| compound | space group | system | measured | functional | remark | result |
|---|---|---|---|---|---|---|
| Zr₄V₄W₃Re intermetallic | C2/m, #12 | +2% [100] uniaxial strain | - | revPBE | doubtful | density of states within about 0.4 eV of the Fermi level 0.970 states/eV per atom |
| NaLiFe₄O₆ (sodium lithium iron oxide) | P3̄m1, #164 | - | - | PBEsol | - | density of states within about 0.4 eV of the Fermi level 0.569 states/eV per atom; spin polarisation near the Fermi level -58.67 %; largest spin moment on one atom 3.805 μB |
| Sn₂Si₆C₇Ge | P3m1, #156 | - | - | PBE | - | density of states within about 0.4 eV of the Fermi level 0.109 states/eV per atom |
| Mo₂C (molybdenum carbide) | Pbcn, #60 | at 2.5 GPa | - | LDA | - | density of states within about 0.4 eV of the Fermi level 0.547 states/eV per atom |
| W2TiMoSe8 | Pmm2 | at 1 GPa | - | rev-vdW-DF2 | - | density of states within about 0.4 eV of the Fermi level 0.320 states/eV per atom |
| Sc₅NiSb₃ (scandium nickel antimonide) | P6₃/mcm, #193 | - | - | LDA | - | density of states within about 0.4 eV of the Fermi level 0.943 states/eV per atom |
| PdSeS | Pca2₁, #29 | (001) biaxial strain, ε = -1% | - | PBE | - | density of states within about 0.4 eV of the Fermi level 0.152 states/eV per atom |
| ScB2As3 | P-3m1 | - | - | LDA | - | density of states within about 0.4 eV of the Fermi level 0.530 states/eV per atom |
| InB₃N₄ | C2/m, #12 | - | - | rev-vdW-DF2 | - | density of states within about 0.4 eV of the Fermi level 0.145 states/eV per atom |
| HfTi7Si8 | Fmmm | - | - | AM05 | - | density of states within about 0.4 eV of the Fermi level 0.603 states/eV per atom |
| Hf3TiW8 | R3m | -1.6% uniaxial strain along [0001] | - | PBE | - | density of states within about 0.4 eV of the Fermi level 0.473 states/eV per atom; energy relative to the unstrained cell 4.152 meV/atom; uniaxial stress, positive in tension -4.406 GPa |
| FeO | I-4m2 | at 6 GPa | FeO (Fm-3m): ordered moment = 4.03 μB (for Fe, for the composition Fe₀.₉₉O, at 8 K, by neutron diffraction, on a powder) | MS2 | - | density of states within about 0.4 eV of the Fermi level 0.628 states/eV per atom; largest spin moment on one atom 1.517 μB |
| tetragonal TiBe₁₂ | - | - | - | PBE | - | density of states within about 0.4 eV of the Fermi level 0.218 states/eV per atom |
| ReAl₆ intermetallic | Cmcm, #63 | +1.6% [100] uniaxial strain | - | TPSS | - | density of states within about 0.4 eV of the Fermi level 0.243 states/eV per atom |
| VW₂MoSi₈ (vanadium tungsten molybdenum silicide) | P4/mmm, #123 | - | - | PBE | - | density of states within about 0.4 eV of the Fermi level 0.230 states/eV per atom |
| Zr₂TiN₃ (zirconium titanium nitride) | C2/m, #12 | C2/m-type order, 50% pairs of dissimilar atoms | - | r2SCAN | - | density of states within about 0.4 eV of the Fermi level 0.383 states/eV per atom |
| Ni₇Sn₄ intermetallic | P6̄m2, #187 | - | - | PBEsol | - | density of states within about 0.4 eV of the Fermi level 0.591 states/eV per atom |
| MnP-type NiSi | Pnma | - | - | PBE | - | density of states within about 0.4 eV of the Fermi level 0.267 states/eV per atom |
| TiTa₂WAl₈ intermetallic | Imm2, #44 | - | - | PBEsol | - | density of states within about 0.4 eV of the Fermi level 0.519 states/eV per atom |
| Ti2CrMoAl12 | P4/mmm | +2.25% uniaxial strain along [100], other dimensions held | - | PBEsol | - | density of states within about 0.4 eV of the Fermi level 0.435 states/eV per atom; spin polarisation near the Fermi level -0.15 %; largest spin moment on one atom 1.809 μB; energy relative to the unstrained cell 4.494 meV/atom; uniaxial stress, positive in tension 4.457 GPa |
| Pd2NiB3 | Cmcm | +1% uniaxial strain along [010] | - | PBE | - | density of states within about 0.4 eV of the Fermi level 0.317 states/eV per atom |
| Nb3AlC2 | P63/mmc | - | - | PBE | - | density of states within about 0.4 eV of the Fermi level 0.290 states/eV per atom |
| PdNi₆AuIn₄ intermetallic | Pmm2, #25 | - | - | PBE | - | density of states within about 0.4 eV of the Fermi level 0.755 states/eV per atom |
| Zr2TiMoTe8 | P2/m | - | - | LDA | - | density of states within about 0.4 eV of the Fermi level 0.593 states/eV per atom |